{"formula": "BiInSb2Te6", "sg": "Cm", "case": "sheet, 2 layers", "xc": "PBE+D3", "remark": "doubtful", "ionization potential [eV]": 4.42}
{"formula": "Pt5InSi", "sg": "P4/mmm", "case": "Sb_Si center, substitution level 1/4", "xc": "LDA", "remark": "doubtful", "average DOS within approximately ±0.4 eV of the Fermi level [states/eV per atom]": 0.335}
{"formula": "SrMn2O4", "sg": "C2/c", "case": "neutral Va_O center (site 2 of 2), supercell of 28 atoms", "xc": "PBE", "average nearest-neighbor outward relaxation at the defect site [Å]": -0.050, "maximum atomic displacement in the host lattice [Å]": 0.521}
{"formula": "WMo4", "sg": "Fmmm", "case": "(010) surface, 4.4 Å film", "xc": "PBEsol", "average DOS within approximately ±0.2 eV of the Fermi level [states/eV per atom]": 1.008}
{"formula": "rh-In2O3", "case": "Ga_In center, substitution level 1/12", "xc": "PBE", "remark": "doubtful: it includes the strain energy of another functional's geometry", "ΔE_sub [eV]": -0.37}
{"formula": "ScN", "case": "(001) film, about 11 Å thick, with Ti for the outermost Sc", "xc": "PBEsol", "mean NN distance [Å]": 2.084, "z_max − z_min of the atomic positions [Å]": 8.726, "substituent–host NN distance in the slab [Å]": 1.925}
{"formula": "CdCl2-type CoCl2", "sg": "R-3m", "case": "sheet, 2 layers", "xc": "HSE06", "remark": "doubtful: the differences between the cells may be largely numerical noise or rounding", "ionization potential [eV]": 8.00}
{"formula": "ordered Si0.5Ge0.5C", "sg": "P-4m2", "case": "neutral Va_C center (next to 4 Ge), supercell of 32 atoms", "xc": "r2SCAN", "calculated widest band gap in the vicinity of the Fermi level [eV]": 1.122, "calculated highest occupied to lowest unoccupied eigenvalue gap [eV]": 0.000}
{"formula": "Na2PtH6(1 1 0)", "sg": "Fm-3m", "case": "t_film = 10.2 Å", "xc": "PBEsol", "calculated smallest valence-to-conduction band gap at the same k-point [eV]": 3.535}
{"formula": "SnPtSe4", "sg": "P2/m", "case": "free-standing 2D crystal, 2L", "xc": "LDA", "calculated band-gap energy [eV]": 0.82}
{"formula": "BeCd2SSe2", "sg": "Imm2", "case": "(010) surface, 12.3 Å film", "xc": "PBE", "ionization potential [eV]": 5.43}
{"formula": "InAl2PAs2(1 0 0)", "sg": "Imm2", "case": "t_film = 8.2 Å", "xc": "HSE06", "ionization potential [eV]": 5.76}
{"formula": "Ba2Bi3(0 1 0)", "sg": "Immm", "case": "t_film = 3.9 Å", "xc": "revPBE+D3(BJ)", "average DOS within approximately ±0.2 eV of the Fermi level [states/eV per atom]": 1.249}
{"formula": "ordered Mg0.25Cd0.75O(0 1 0)", "sg": "Amm2", "case": "t_film = 8.7 Å", "xc": "PBE+D3(BJ)", "ionization potential [eV]": 5.29}
{"formula": "PdZnP4", "sg": "Pc", "case": "Au_Pd center, substitution level 1/4", "xc": "PBEsol", "ΔE_sub [eV]": 1.42}
{"formula": "Bi3SbTe6", "sg": "Pm", "case": "free-standing 2D crystal, 2L", "xc": "PBE+D3(BJ)", "mean NN distance [Å]": 3.061, "z_max − z_min of the atomic positions [Å]": 17.68, "mean interlayer distance [Å]": 10.14}
{"formula": "SrPd2As2", "sg": "I4/mmm", "case": "neutral As_Pd center, 25-atom supercell, elemental reference states", "xc": "SevenNet-l3i5 (machine-learned potential)", "remark": "doubtful: the cell's symmetry or starting geometry may have kept it from a lower structure", "E_form [eV]": 1.61}
{"formula": "InSc4GaN6", "sg": "Cmmm", "xc": "HSEsol", "calculated band-gap energy [eV]": 1.44}
{"formula": "TiPtNiAl3", "sg": "Amm2", "xc": "SevenNet-l3i5 (machine-learned potential)", "remark": "doubtful: it relaxed to a cell whose proportions differ from the given one's by over 8%", "incompressibility [GPa]": 145}
{"formula": "AgCrP2Se6", "sg": "C2", "case": "sheet, 2 layers", "xc": "PBE", "conduction band minimum below the vacuum level [eV]": 4.43}
{"formula": "Nb3Ga2", "sg": "P4/mbm", "case": "Ta substituting for Nb (4-fold site), 1 in 18", "xc": "revTPSS", "average DOS within approximately ±0.4 eV of the Fermi level [states/eV per atom]": 0.417}
{"formula": "ordered GaP0.5As0.5(11-20)", "sg": "P3m1", "case": "t_film = 3.9 Å", "xc": "HSE06@PBE", "calculated band-gap energy [eV]": 2.58, "measured": "bulk GaP0.5As0.5 (alloy, F-43m): band gap = 2.0 eV (300 K)"}
{"formula": "GaAlNAs", "sg": "P3m1", "xc": "PBEsol", "average DOS within approximately ±0.2 eV of the Fermi level [states/eV per atom]": 0.150}
{"formula": "PtNiCuAl3", "sg": "I4/mmm", "case": "neutral Al_Cu center, supercell of 24 atoms", "xc": "PBE", "average DOS within approximately ±0.4 eV of the Fermi level [states/eV per atom]": 0.253}